First-principles data

| Formula | Space group | System | Method | Remark | Result | lab value |
|---|---|---|---|---|---|---|
| ordered In0.25Al0.75As | I-42m | constrained to the InAl3P4 lattice | MS2 | - | theoretical smallest direct gap 1.663 eV | - |
| As3Cs2Mg4Na2P | I4mm | - | PBEsol | - | hole effective mass (harmonic mean over directions) 0.602 m_0; Hill shear modulus 12.00 GPa; Hill Young's modulus EH 30.44 GPa; highest Γ-point phonon frequency of the simulation cell 347.8 cm^-1; energy relative to the composition-weighted average of CsNaMg2P2 and CsNaMg2As2 in their P4mm forms 5.330 meV atom⁻¹; Poisson's ratio (Voigt–Reuss–Hill average) 0.268 | - |
| Ni6SnSb | P-6m2 | - | vdW-DF2 | - | theoretical electronic band gap 0.00 eV | - |
| K3La3S3SeTe2 | Cm | - | r2SCAN+SOC | - | formation energy per atom -2.03 eV atom⁻¹ | - |
| FeNi7 | Fm-3m | - | LAK | doubtful: it includes the strain energy of another functional's geometry | formation energy per atom -0.03 eV atom⁻¹ | - |
| BrI3Sn | P2_1 | P = 4 GPa | rVV10 | - | atomic volume 34.7 A^3/atom | - |
| AlAs2In5Sb4 | P3m1 | - | SG4 | - | formation energy per atom -0.04 eV atom⁻¹ | - |
| CuRbTe | P-6m2 | - | CAM-B3LYP | - | theoretical smallest direct gap 4.169 eV | - |
| Cd4SnTe5 | Immm | - | r²SCAN | - | formation energy per atom -0.39 eV atom⁻¹ | - |
| HTeTl | P-1 | - | PBE0-1/3+SOC | - | theoretical electronic band gap 0.78 eV | - |
| N3O4Si2Y3 | I-4m2 | - | PBEsol | - | lowest zone-center optical phonon frequency (negative if imaginary) 108.6 cm^-1 | - |
| ordered MgSe0.5Te0.5 | R-3m | - | r²SCAN | doubtful | mean κ_lat (T = 300 K) 2.588 W m-1 K-1; lattice contribution to the thermal conductivity normal to the c axis at 300 K 2.490 W m-1 K-1; c-axis lattice thermal conductivity at 300 K 2.784 W m-1 K-1; mean κ_lat of the monoisotopic crystal at T = 300 K 2.619 W m-1 K-1 | - |
| V3W5 | Im-3m | on the lattice of Nb3W5 | r²SCAN | - | electron-phonon coupling constant λ 0.269; average distance an electron travels between collisions at 300 K 11.42 nm | - |
| MoNiTi2 | Cmmm | - | PET-OMat-S (machine-learned potential) | - | highest Γ-point phonon frequency of the simulation cell 295.2 cm^-1 | - |
| cadmoselite (cadmium selenide) | - | - | r²SCAN | - | cell length a 4.343 angstrom; c-axis lattice parameter 7.083 angstrom; calculated density 5.492 g/cm³; avg. NN distance rNN 2.657 angstrom; minimum first-shell distance around Cd 2.657 angstrom; maximum first-shell Cd–neighbour separation r_max 2.663 angstrom | a = 6.05 Å, density = 5684 kg/m³ (hexagonal, single crystal, 298 K) |
| KO4Se | P-1 | - | LDA | - | formation energy per atom -1.06 eV atom⁻¹ | - |
| Mg2GeO4 | Cmc21 | on the lattice of Mg2SiO4 | LDA | - | theoretical smallest direct gap 4.104 eV | Mg2GeO4 (spinel, Fd-3m): optical gap = 5.1 eV (film, spectroscopic ellipsometry) |
| ordered Ga0.25Al0.75N | Cm | - | DD-RSH-CAM | - | theoretical electronic band gap 5.59 eV | Ga0.25Al0.75N (alloy, wurtzite, P63mc): band gap = 5.25 eV (film, 300 K, deep-UV photoluminescence) |
| Cl3Ge | R-3 | - | HSE06+BSE | - | binding energy Eb of the lowest-energy direct exciton 1.733 eV; lowest dipole-allowed exciton energy 3.199 eV; BSE refractive index at 589 nm 1.819 | - |
| MgP2 | Pna2_1 | - | HLE17 | - | theoretical electronic band gap 2.21 eV | - |
| CuInSnTe3Se | P1 | - | rMS-RPBEl | - | theoretical electronic band gap 0.52 eV | - |
| LiNaNi2O4 | P-1 | - | r²SCAN | - | formation energy per atom -1.46 eV atom⁻¹ | - |
| VP2 | C2/m | - | PET-OMAD-S (machine-learned potential) | - | Hill shear modulus 114.8 GPa; Hill Young's modulus EH 277.4 GPa; Poisson's ratio (Voigt–Reuss–Hill average) 0.208; speed of sound (longitudinal, polycrystalline) 8.126 km s⁻¹; transverse elastic wave velocity in the polycrystal 4.934 km s⁻¹; Debye temperature derived from elastic moduli 686.0 K | - |
| InGa4As3Sb2 | R3m | - | SevenNet-l3i5 (machine-learned potential) | - | Hill shear modulus 22.14 GPa; Hill Young's modulus EH 57.06 GPa; C11 76.45 GPa; C12 30.23 GPa; C13 27.13 GPa; C33 82.81 GPa | - |
| HfNb2VN4 | P3m1 | - | r2SCAN+SOC | - | atomic volume 10.4 A^3/atom | - |
| ordered BaSe2.5S0.5 | C2 | - | r²SCAN | - | formation energy per atom -1.19 eV atom⁻¹ | - |
| HfSnS3Te | P3m1 | - | r2SCAN+D3(BJ) | - | formation energy per atom -1.06 eV atom⁻¹ | - |
| Ge4Lu2Mn3Ni | C222 | - | SevenNet-0 (machine-learned potential) | - | atomic volume 16.2 A^3/atom | - |
| Ag2AlBS4 | I-4 | (001) plane strained biaxially by +0.75% | r²SCAN | - | strain perpendicular to the (001) plane -1.116 % | - |
| AlCu2Rh | P4/mmm | - | PBEsol | without LO-TO splitting | highest phonon wavenumber at q = 0 (without LO–TO splitting) 307 cm^-1 | - |
| ordered GaTe0.125Se0.875 | P3m1 | uniaxial strain ε = -0.75% along [11-20] | B3LYP+SOC | - | theoretical smallest direct gap 1.402 eV | - |
| BiInO8Ta2 | P-1 | (001) plane strained biaxially by +1.6% | PBEsol | - | E_strain 4.721 meV atom⁻¹; average of the two in-plane principal stresses (tension taken as positive) 3.655 GPa | - |